Calculated properties

We ran HSE06 hybrid DFT on orthorhombic NiSi (Pnma, No. 62) ((100) biaxial strain, ε = +2%) and found that its density of states within about 0.2 eV of the Fermi level is 0.207 states/eV per atom and its mean in-plane stress, positive in tension is 4.204 GPa.

When VTiSi (I4/mmm) is calculated with DFT (PBEsol), the density of states within about 0.2 eV of the Fermi level is 0.831 states/eV per atom, the shear modulus (Hill average) is 59.92 GPa, the Young's modulus (Hill average) is 159.9 GPa, the elastic constant C11 is 197.8 GPa, the elastic constant C12 is 153.3 GPa and the elastic constant C13 is 107.5 GPa.

When Si₂Sn (Imma, No. 74) (under an applied pressure of 1 GPa) is calculated with DFT (PBEsol), the density of states within about 0.2 eV of the Fermi level is 0.149 states/eV per atom.

When LaNiP (I4₁md, No. 109) is calculated with OFR2, the density of states within about 0.2 eV of the Fermi level is 0.476 states/eV per atom.

We ran MS1 on ZrNb2Pt (P42/mmc) and found that its density of states within about 0.2 eV of the Fermi level is 0.678 states/eV per atom.

We ran LDA+SOC on γ′-Ni3Al (Pm-3m) (-1% uniaxial strain along [001]) and found that its density of states within about 0.2 eV of the Fermi level is 1.049 states/eV per atom, its largest spin moment on one atom is 0.193 μB and its largest orbital moment on one atom, in size is 0.013 μB. Measurements on unstrained Ni3Al (cubic Cu3Au type (L1_2), Pm-3m) find an ordered moment of 0.075 μB (for Ni, magnetisation).

We ran DFT-LDA on Co₂V (Immm, No. 71) and found that its density of states within about 0.2 eV of the Fermi level is 1.507 states/eV per atom, its mean Fermi velocity is 2.333 10⁵ m/s, its spin polarisation near the Fermi level is -37.67 % and its largest spin moment on one atom is 0.780 μB.

We ran r2SCAN-L on Mo₄TaTi (Cmmm, No. 65) and found that its density of states within about 0.2 eV of the Fermi level is 0.602 states/eV per atom.

We ran r2SCAN-L on Al₂AsIn₂NSb₂ (Fmm2, No. 42) and found that its density of states within about 0.2 eV of the Fermi level is 0.078 states/eV per atom.

When CuPd (P3m1, No. 156) (fixed RhPd cell) is calculated with r2SCAN meta-GGA, the density of states within about 0.2 eV of the Fermi level is 0.562 states/eV per atom, the mean Fermi velocity is 5.707 10⁵ m/s, the Drude plasma energy (mean over directions) is 6.308 eV, the Drude plasma energy (in the basal plane) is 6.739 eV, the Drude plasma energy (along c) is 5.344 eV and the resistivity times mean free path, ρλ (mean over directions) is 8.290 10⁻¹⁶ Ω m².

We ran r2SCAN meta-GGA on AgPdSc (Cmcm, No. 63) (fixed ScPdZn cell) and found that its density of states within about 0.2 eV of the Fermi level is 0.545 states/eV per atom, its Drude plasma energy (mean over directions) is 4.834 eV and its resistivity times mean free path, ρλ (mean over directions) is 12.18 10⁻¹⁶ Ω m².

We ran PBEsol+SOC on GaIr₂Ti (Fm-3m, No. 225) and found that its density of states within about 0.2 eV of the Fermi level is 1.152 states/eV per atom.